Simulation summary

Calculations on Cs<sub>7</sub>Ca<sub>2</sub>H<sub>11</sub> (space group I4/mmm) with an estimate of Ce³⁺'s light (r²SCAN+U ΔSCF and a learned potential's force constants, scaled to measurement) yield an estimated photon energy of 5d → 4f emission from trivalent cerium of 2.01 eV.
Calculations on a (001)-oriented surface of ScCoSi (space group P4/nmm) with RPBE (remark: on (001), next to Sc) yield an activation barrier E<sub>a</sub> for dissociating gaseous N<sub>2</sub> on the surface, calculated with the RPBE functional of 0.32 eV.
With r2SCAN meta-GGA, we obtain for a (101)-oriented surface of Sr<sub>16</sub>PdSn<sub>7</sub>O<sub>32</sub> (space group P2/m) an E<sub>surf</sub> of 1.1 J/m².
Calculations on the (21-30) surface of Ta6MoN7 (space group P-6) with r2SCAN meta-GGA yield an E<sub>surf</sub> of 3.0 J/m².
Calculations on a (310)-oriented surface of spinel CaY<sub>2</sub>S<sub>4</sub> with r2SCAN meta-GGA yield an E<sub>surf</sub> of 0.8 J/m².
With r2SCAN meta-GGA, we obtain for TlAlS<sub>2</sub> (space group C2/c) a bulk modulus K of 36 GPa.
Calculations on GdCu<sub>8</sub>Mg<sub>3</sub>AlSi<sub>3</sub>Te<sub>4</sub>Se<sub>12</sub> (space group Pm) with r2SCAN meta-GGA (remark: the magnetic order is undecided) yield a largest atomic magnetic moment of 6.98 μ_B, a saturation magnetic polarisation J<sub>s</sub> of 0.11 T and an energy of the lowest non-ferromagnetic order relative to the ferromagnetic state of -1 meV per magnetic atom.
With r2SCAN meta-GGA, we obtain for ScV<sub>7</sub>O<sub>19</sub> (space group R-3) an average volume per atom of 22 Å³ per atom.
Calculations on BaAl<sub>4</sub>O<sub>7</sub> (space group Pnma) with derived from HSE06, and from the study of self-trapping (r²SCAN, with the carrier's self-interaction removed), with any spin-orbit correction yield a computed E<sub>g</sub> (incl. any SOC shift) − STH level depth of 3.32 eV.
With r2SCAN meta-GGA, we obtain for InGeSiAs (space group Cc) a heat of formation of 0.0 eV/atom.
With HSE06 with spin-orbit coupling where it matters, at 300 K, we obtain for GeTeO<sub>5</sub> (space group P2<sub>1</sub>/c) (carriers: electrons) an electron density-of-states effective mass (HSE06) of 0.30 m₀.
Calculations on TlCa<sub>2</sub>VRe<sub>2</sub>O<sub>12</sub> (space group C2/c) with r2SCAN meta-GGA yield an average volume per atom of 14 Å³ per atom.
With r2SCAN meta-GGA, we obtain for ZnAl<sub>3</sub> (space group Pm-3m) a shear modulus G of 34 GPa and a Young's modulus of 90 GPa.
Calculations on PbMg<sub>3</sub>Zn<sub>20</sub>O<sub>24</sub> (space group R3) with HSE06 hybrid DFT yield a computed bandgap energy of 2.1 eV.
With DD-r²SCANH with spin-orbit coupling, we obtain for La<sub>2</sub>AgPO<sub>2</sub> (space group P6<sub>3</sub>/mmc) an E<sub>g</sub>^dir − E<sub>g</sub> (DD-r2SCANH) of 0.00 eV.
Calculations on MgSe2 (space group Pnnm) with r2SCAN meta-GGA yield a heat of formation of -1.0 eV/atom.